[DFT (LDA)] LaRuCuB2 in I-4m2, No. 119: average DOS within approximately ±0.2 eV of the Fermi level = 0.467 states/eV per atom
[SOGGA] MgCdO2 in R3m, at 8 GPa: mean atomic volume = 13.0 Å³ per atom
[DFT-HSE06] WNb6Pd in I4/mmm, No. 139: bulk elastic modulus = 206 GPa
[EAM (force field)] Ta3W2Mo in P3m1: mean atomic volume = 16.8 Å³ per atom
[BEEF-vdW] K2CaZnF6 in Fm-3m, No. 225: mean atomic volume = 16.3 Å³ per atom
[MACE-MPA-0 (machine-learned potential)] ordered Mg0.25Cd0.75Se0.25S0.75 in Amm2, No. 38: Debye temperature derived from elastic moduli = 208.3 K
[DFT-HSE06] In4As2PSb in I-4, +1% biaxial strain in the (001) plane: theoretical band gap = 0.39 eV
[PBEsol+DMFT] Mo2IrSi3 in P4/mmm, No. 123, under biaxial strain of +2% in the (110) plane: theoretical band gap = 0.00 eV
[DFT-HSE06] YZr2N3 in I4/mmm: average DOS within approximately ±0.2 eV of the Fermi level = 0.201 states/eV per atom
[DFT-r2SCAN] AgGeBi in P3m1, No. 156 (remark: doubtful: the cell's symmetry or starting geometry may have kept it from a lower structure): mean atomic volume = 23.9 Å³ per atom
[DFT (LDA)] ScAlO3 (scandium aluminate) in R3c, No. 161: mean atomic volume = 9.4 Å³ per atom; vs observed: ScAlO3 (Pnma): volume = 9.30 Å³/atom (283 K, diffraction)
[DFT (LDA)] ZnInGaTe4 in I-4, No. 82: harmonic average of the effective mass of holes over crystal directions = 0.170 mₑ